Calculated properties

rhombohedral Nb₄HfC₂N₃ (No. 160), at 4 GPa | DFT (PBEsol) | relative change in volume ΔV/V0 -1.261 %
monoclinic MoSnS₄ (No. 10) | DFT-LDA (remark: doubtful: it includes the strain energy of another functional's geometry) | E_f -0.6 eV per atom
B1 aluminum nitride, -4.5% biaxial strain in the (110) plane, other dimensions held | CHGNet 0.3.0 (machine-learned potential) | energy relative to the unstrained structure 73.60 meV atom⁻¹ | mean in-plane normal stress in the tension-positive convention -34.16 GPa
rutile NbO2 (P42/mnm) | DFT-LDA | DOS within ~0.2 eV of EF 0.509 states/eV per atom
CeTe (Fm-3m), +1.5% biaxial strain in the (001) plane, other dimensions held | CHGNet 0.3.0 (machine-learned potential) | energy relative to the unstrained structure 5.445 meV atom⁻¹ | mean in-plane normal stress in the tension-positive convention 1.674 GPa
GeSnPCl (R3m) | DFT (PBE) | DOS within ~0.2 eV of EF 0.084 states/eV per atom
rhombohedral ordered In₀.₈Al₀.₂N (No. 160) | PET-MAD-S 1.6 (machine-learned potential) | lowest optical-branch frequency at the BZ center (negative for an imaginary mode) 55.46 cm⁻¹
trigonal K₃Sb₂Cl₉ (No. 150), +1.5% biaxial strain in the (0001) plane | MACE-MPA-0 (machine-learned potential) | energy relative to the unstrained structure 0.689 meV atom⁻¹ | mean in-plane normal stress in the tension-positive convention 0.207 GPa
tetragonal Pt₃Co₂Si₁₀ (No. 139) | MACE-MPA-0 (machine-learned potential) (remark: without LO-TO splitting) | ω_max(Γ) 339 cm⁻¹
hexagonal SnGa (No. 194) | PET-MAD-S 1.6 (machine-learned potential) (remark: without LO-TO splitting) | ω_max(Γ) 159 cm⁻¹
trigonal Mo₂W₂SSe₇ (No. 156), -0.5% biaxial strain in the (0001) plane | GFN1-xTB (tight binding) (remark: doubtful) | electron band mass 1.02 mₑ
Ge3Pb5O8 (Imm2), on the lattice of Cd3Pb5O8 | vdW-DF-C09 (remark: doubtful: it relaxed to a cell whose proportions differ from the given one's by over 8%) | calculated smallest valence-to-conduction band gap at the same k-point 1.070 eV
tetragonal CdSnCaO₃ (No. 99) | HSE06 hybrid DFT | calculated smallest valence-to-conduction band gap at the same k-point 1.929 eV
WSSe (R3m) | DFT (PBE) (remark: doubtful: it includes the strain energy of another functional's geometry) | E_f -0.7 eV per atom
hexagonal MoSSe (No. 187), +1% biaxial strain in the (0001) plane | MACE-MPA-0+D3(BJ) (machine-learned potential) (remark: without LO-TO splitting) | ω_max(Γ) 462 cm⁻¹ [observed: MoSSe (P3m1): highest zone-centre phonon 442 cm⁻¹ (film, 1 layer, 10 K, Raman)]
tetragonal NiCoCu (No. 107) | DFT (PBEsol) (remark: doubtful) | net spin moment 0.7 μB/atom
rhombohedral MgPb₄Se₃Te₂ (No. 160) | HSE06 hybrid DFT | calculated E_gap 0.9 eV
ZrSiO4 (F-43m) | DFT (PBEsol) (remark: doubtful: it includes the strain energy of another functional's geometry) | E_f -3.0 eV per atom [observed: ZrSiO4 (phase not stated): formation enthalpy -2022.1 kJ/mol, or -3.493 eV/atom (298 K)]
BC8 silicon | DFT (PBEsol) (remark: doubtful) | ΘD (elastic) 634.3 K [observed: Debye temperature 517 K (polycrystal, calorimetric, low-temperature heat capacity)]
orthorhombic NbBiPb₂O₆ (No. 38), -1% biaxial strain in the (010) plane | r2SCAN meta-GGA | distance from Nb to its farthest first-shell neighbor 1.913 Å | εzz (z normal to the (010) plane) 0.923 %
orthorhombic titanium orthosilicate (No. 65) | mBJ | directional harmonic mean hole mass ⟨1/mh*⟩⁻¹ 2.013 mₑ
trigonal ZrSiC₂ (No. 156) | r2SCAN meta-GGA (remark: doubtful) | electron band mass 0.26 mₑ
orthorhombic NiPdGe₂ (No. 31) | DFT (PBEsol) | unit-cell edge length a 3.518 Å | cell length b 5.537 Å | c 5.979 Å | calculated density 8.850 g/cm³ | mean nearest-neighbour distance 2.406 Å
trigonal Zr₄S₂Se₃Te₃ (No. 156) | PET-OMat-S (machine-learned potential) (remark: doubtful: it includes the strain energy of another functional's geometry) | E_f -1.1 eV per atom